DFT results

orthorhombic InNbBr5 (Imma, no. 74) by r2SCAN -> volume 38.6 Å³ per atom
21R-SiC (R3m, no. 160) by HSE06 -> calculated band gap 2.76 eV [measured: band gap 2.86 eV (21R, 4.2 K, indirect, exciton gap (exciton binding energy not added))]
trigonal MgNdNi2P2 (P-3m1, no. 164) by PBEsol -> volume 15.0 Å³ per atom
tetragonal CoAg2AuIn2 (P-4m2, no. 115) by MACE-MPA-0 (machine-learned potential) (remark: without LO-TO splitting) -> top optical phonon 143 cm⁻¹
orthorhombic Pb3ZrTi2O9 (Cmmm, no. 65), P = 6 GPa by evGW@r2SCAN -> calculated band gap 2.99 eV
SrBi2O4 (C2/m), at 2 GPa by HSE06+D3(BJ) -> calculated band gap 3.55 eV
orthorhombic Sr2Sn2Bi (Cmmm, no. 65) by r2SCAN -> energy of formation -0.70 eV per atom
orthorhombic Ga5SeS4 (Immm, no. 71) by PBEsol (remark: without LO-TO splitting) -> top optical phonon 229 cm⁻¹
trigonal SrCaO2 (P-3m1, no. 164), P-3m1-ordered, unlike-pair fraction 38% by M06-2X -> calculated band gap 7.21 eV
LuNi2 Laves phase (Fd-3m) by HSE06 -> volume 14.6 Å³ per atom [measured: volume 14.69 Å³/atom (diffraction)]
cubic Pd3Si (Pm-3m, no. 221) by PBEsol+DMFT -> largest lasting moment of a d shell in the paramagnet 0.022 μB, largest instantaneous moment of a d shell 0.723 μB, mass enhancement of the quasiparticles 1.059
orthorhombic Ti2MoWAg6Al6 (Fmmm, no. 69), +2.4% strain applied along the [010] axis by LDA -> density of states within about 0.4 eV of the Fermi level 0.699 states/eV per atom
cubic PbCa3O4 (Pm-3m, no. 221) by r2SCAN -> volume 15.0 Å³ per atom
tetragonal GdCoPb5 (P4/mmm, no. 123), (001) biaxial strain, ε = -1% by SevenNet-l3i5 (machine-learned potential) -> energy relative to the unstrained cell 1.196 meV/atom, mean in-plane stress, positive in tension -0.729 GPa
IrCr2SbO8 (Cmmm), -1.5% uniaxial strain along [001] by PBEsol -> volume 10.3 Å³ per atom
orthorhombic BaCaZr2O6 (Amm2, no. 38) by SCAN -> calculated smallest direct gap 4.238 eV
Sr2W3O8 (C2/m), -3.6% biaxial strain in the (010) plane by MS-PBEl -> density of states within about 0.4 eV of the Fermi level 0.111 states/eV per atom
trigonal Pt2ZnPb2 (P-3m1, no. 164), keeping the Pt2ZnGa2 lattice by HSE06 -> density of states within about 0.2 eV of the Fermi level 0.236 states/eV per atom
Mg3As2O8 (Cmce) by PBEsol (remark: doubtful) -> hole mass (harmonic mean over directions) 3.144 m_e
In4Ga3N6Sb (R3m) by r2SCAN+SOC -> density of states within about 0.4 eV of the Fermi level 0.088 states/eV per atom
rhombohedral Hf3Mn4Al (R-3m, no. 166) by PBEsol -> elastic constant C13 119.0 GPa, elastic constant C33 252.4 GPa, elastic constant C44 75.74 GPa, largest spin moment on one atom 1.447 μB, Poisson's ratio (Hill average) 0.309, longitudinal speed of sound in a polycrystal 4.835 km/s
HfScIr2 (Pm-3m) by HSE06 (remark: doubtful: it includes the strain energy of another functional's geometry) -> energy relative to the Fm-3m order 4.243 meV/atom
tetragonal PtPd2Au (P4/mmm, no. 123), (001) biaxial strain, ε = +2% by rMS-RPBEl -> calculated band gap 0.00 eV
SrRu2GeAs (Fmm2), I4mm order by r2SCAN -> lattice constant a 6.018 Å, lattice constant b 6.019 Å, lattice constant c 10.63 Å, density 7.542 g/cm³, mean distance to the nearest neighbour 2.609 Å